We ran PBE on rutile hafnium dioxide and found that its calculated smallest direct gap is 3.980 eV. Measurements on HfO2 (phase not stated) find a smallest direct gap of 5.9 eV.
We ran LDA on TaAlSn2O6 in P4/mmm, No. 123 and found that its calculated smallest direct gap is 0.965 eV.
When CuK2As in Cmcm, No. 63 (biaxially strained by -0.75% in the (001) plane) is calculated with PBE0, the calculated smallest direct gap is 2.570 eV.
We ran HSE06@PBE on B5NP4 in Cm and found that its calculated smallest direct gap is 2.032 eV.
When GeSi2N4 in P21/m (+1% uniaxial strain along [001]) is calculated with HSE06@PBE, the calculated smallest direct gap is 5.049 eV.
We ran HSEsol on PbSnO3 in Pm-3m (on the lattice of PbTiO3) and found that its calculated smallest direct gap is 4.023 eV. In the lab, unstrained PbSnO3 (Fd-3m) shows a band gap of 2.8 eV (powder, UV-vis diffuse reflectance).
When SiC2O6 in C222, No. 21 is calculated with HSE06, the calculated smallest direct gap is 8.833 eV.
We ran PBE0@PBE on GeSiN2O in P21 (+2% biaxial strain in the (100) plane, other dimensions held) and found that its calculated smallest direct gap is 5.509 eV.
When Ba2ZrTiO6 in P4mm is calculated with GW (G₀W₀@PBE), the calculated smallest direct gap is 4.154 eV.
When ZnSiO3 (zinc metasilicate) in R32, No. 155 is calculated with PBE, the calculated smallest direct gap is 3.359 eV.
We ran HSE06@PBE on TaYBa2F12 in C222, No. 21 (uniaxial strain ∥ [010]: +2%, transverse dimensions constant) and found that its calculated smallest direct gap is 7.336 eV.
When w-boron nitride (biaxially strained by +0.5% in the (10-10) plane) is calculated with PBEsol, the calculated smallest direct gap is 8.173 eV. Measurements on BN (hexagonal layered, P63/mmc) find a smallest direct gap of 6.36 eV (film, 300 K, photocurrent excitation spectroscopy).